DFT results

According to HSE06, monoclinic HfO2 has a computed band gap of 5.7 eV. When it is measured, the band gap is 5.9 eV.
According to PET-OMat-S+D3(BJ) (machine-learned potential), Sc2YInN4 (Pmm2, No. 25) has a formation energy of -1.5 eV/atom.
According to SevenNet-0 (machine-learned potential), ordered In0.25Ga0.25Al0.5N (Pm, No. 6) (+1.5% (010) biaxial strain) has an energy relative to the unstrained cell of 5.673 meV/atom and a mean in-plane stress, positive in tension of 4.928 GPa.
According to SCAN, a 2D slab of CaSn3O4 (remark: doubtful: it includes the strain energy of another functional's geometry) has a formation energy of -1.7 eV/atom.
At the PBE level, ordered Sc0.75Al0.125In0.125N (P2/m, No. 10) (ε_[010] = +0.5%, uniaxial) shows a volume of 11 Å³/atom.
At the PBE level, ordered PtCuIn0.5Al0.5 (P-6m2, No. 187) shows a density of states at the Fermi level of 0.299 states/eV per atom.
According to r2SCAN, HfTiVN3 (P-3m1, No. 164) (P-3m1-ordered, unlike-pair fraction 0%) has a volume of 10 Å³/atom.
At the HSE06@PBE level, ordered Al1.5Ga0.5O3 (Cm, No. 8) (-3% (010) biaxial strain) shows a computed smallest direct gap of 6.237 eV. When Al1.5Ga0.5O3 (alloy, R-3c) is measured, the band gap is 7.88 eV (film, XPS energy-loss onset).
At the PET-OMat-S (machine-learned potential) level, Ta2TiN3 (P-6) (remark: without LO-TO splitting) shows a highest zone-center phonon of 668 cm-1.
According to Stillinger-Weber (force field), Cd2Hg3ZnTe6 (P3m1, No. 156) (P3m1-ordered, unlike-pair fraction 30%) has a volume of 33 Å³/atom.
At the SevenNet-0 (machine-learned potential) level, Ti5SnP6 (C2/m, No. 12) shows a volume of 16 Å³/atom.
At the PBEsol level, a sheet of VCrCl6 (+3% biaxial strain in its plane) shows a largest spin moment on one atom of 2.878 μB, an energy relative to the unstrained cell of 8.210 meV/atom and a mean in-plane stress, positive in tension of 1.190 N/m.
According to PBE, Re3Mn3In2C2 (P-4m2) (-1.5% biaxial strain in the (001) plane) (remark: not the ground state) has a density of states within about 0.2 eV of the Fermi level of 0.772 states/eV per atom, a spin polarisation near the Fermi level of -10.06 % and a largest spin moment on one atom of 2.153 μB.
At the PBE level, a sheet of SnPtSe4 (-1.2% uniaxial strain in its plane, at right angles to a shortest lattice vector) shows a transverse strain in the plane of 0.245 %.
According to PBE, Li2ClBr (R-3m) (+0.75% shear strain between [1-100] and [0001]) has a static dielectric constant of 17.
At the r2SCAN level, Ti3VO8 (Cm, No. 8) (-1% (001) biaxial strain) shows a lattice constant a of 12.08 Å, a lattice constant b of 3.703 Å, a lattice constant c of 6.560 Å, a density of 3.812 g/cm³, a mean distance to the nearest neighbour of 1.830 Å and a shortest distance from V to its first shell of neighbours of 1.669 Å.